When GaAlNP in P3m1, no. 156 is calculated with PET-OMAD-S (machine-learned potential), the B0 is 112 GPa.
When VTaNb2N4 in P-6m2, no. 187 (P-6m2 order with 9% unlike pairs) is calculated with PET-OMat-S (machine-learned potential), the B0 is 318 GPa.
When Li4AuCuSb2 in R3m, no. 160 is calculated with optB88-vdW, the B0 is 54 GPa.
We ran MACE-MPA-0 (machine-learned potential) on ordered Mg0.8Zn0.2O in I4/m, no. 87 and found that its B0 is 154 GPa.
We ran LDA on 2H-CuAlO2 in P63/mmc, no. 194 and found that its B0 is 197 GPa. As measured, CuAlO2 (R-3m) has a bulk modulus of 200 GPa (high-pressure X-ray diffraction).
We ran PBE+D3(BJ) on ordered Cd0.5Hg0.5Cl2 in C2/m, no. 12 and found that its B0 is 20 GPa.
When ordered Zr0.5Ti0.5NCl in Pmm2, no. 25 is calculated with PET-OMAD-S+D3(BJ) (machine-learned potential), the B0 is 53 GPa.
We ran PET-OMat-S (machine-learned potential) on Mn2Se3 in R-3 and found that its B0 is 62 GPa.
We ran LDA on AgBiSbI in R3m, no. 160 and found that its B0 is 41 GPa.
When Nb2Cd3Bi4 in P-43m, no. 215 is calculated with MACE-MPA-0 (machine-learned potential), the B0 is 47 GPa.
When HfAl in P4/mmm, no. 123 (on the lattice of TiAl) is calculated with PBEsol, the B0 is 198 GPa.
When ordered Sr0.5Ca0.5Sb2O6 in P-31m, no. 162 is calculated with MACE-MPA-0 (machine-learned potential), the B0 is 94 GPa.